First-principles data

According to BLYP, Ni4Zr3Ge2Si2 (Immm) (remark: doubtful: it includes the strain energy of another functional's geometry) has a ΔHf of -0.65 eV per atom.

At the MACE-MPA-0 (machine-learned potential) level, W3Hf2Ta3C8 (P2/m) shows a minimum optical phonon frequency ω_min at the Γ point (imaginary modes negative) of -47.84 1/cm.

According to B1WC, CaMgZr2O6 (Pmn21) has a computed VBM–CBM gap of 5.54 eV.

At the r²SCAN level, Cr5Ta (Cmmm) shows a V/N of 12.4 A^3/atom.

According to HISS, Sn2Mn2La (I4/mmm) has an electronic density of states near the Fermi level (within about 0.2 eV) of 0.433 states/eV per atom and a maximum site-projected spin moment of 4.206 μ_B.

According to PBEsol, Al2Ru (I4/mmm) (-1.5% equibiaxial strain in (100)) has an energy relative to the unstrained structure of 6.754 meV atom⁻¹ and a mean in-plane stress σ∥ (positive = tensile) of -5.230 GPa.

At the PET-OMAD-S (machine-learned potential) level, Mg2Cd2S3Se (R3m) shows a bulk modulus K of 55 GPa.

At the optB88-vdW level, CoMnO4 (P21) (remark: doubtful) shows a net magnetization of 0.33 μB/atom.

According to PBEsol, Y2CrPt3Si4 (P-4m2) has a transverse wave speed cT in a polycrystalline solid of 2.615 km/s and a θD from the mean sound velocity of 341.6 K.

According to rev-vdW-DF2, β-lead(II) oxide (Pbcm) ([001] axis strained uniaxially by +1.6%) has a computed minimum direct energy gap of 2.171 eV. Measurements on unstrained PbO (P4/nmm) find a smallest direct gap of 2.84 eV (300 K, optical absorption).

According to PBEsol, Ag4Ni7 (C2/m) (using the Pt7Ag4 cell parameters) has an electronic density of states near the Fermi level (within about 0.4 eV) of 1.407 states/eV per atom, a DOS spin polarization near EF of -57.83 % and a maximum site-projected spin moment of 0.623 μ_B.

According to HSE06, wurtzite GaAs (P63mc) (+3.6% shear strain between [0001] and [1-100]) has a strong optical absorption onset E_onset at 10 μm⁻¹ of 2.782 eV, a 589 nm reflectivity of 30.23 %, an optical constant n at 589 nm of 3.435, an absorption index k at 589 nm of 0.152, an optical constant n at 193 nm of 1.922 and an absorption index k at 193 nm of 2.906. In the lab, unstrained GaAs (F-43m) shows a refractive index of 3.43 (at 1000 nm, wavelength approximate).

According to SevenNet-l3i5 (machine-learned potential), AlMn3B4 (Pmmm) (+2% equibiaxial strain in (001)) (remark: doubtful: it relaxed to a cell whose proportions differ from the given one's by over 8%) has an energy relative to the unstrained structure of 7.936 meV atom⁻¹ and a mean in-plane stress σ∥ (positive = tensile) of 7.283 GPa.

At the rVV10 level, BiNi4Hf4Sb3 (Amm2) shows a V/N of 21.8 A^3/atom.

According to PBEsol, AuCuNiSr (Pm) has an electronic density of states near the Fermi level (within about 0.2 eV) of 0.468 states/eV per atom.

At the PBEsol level, GeCrF6 (R-3) shows a ΔHf of -2.34 eV per atom.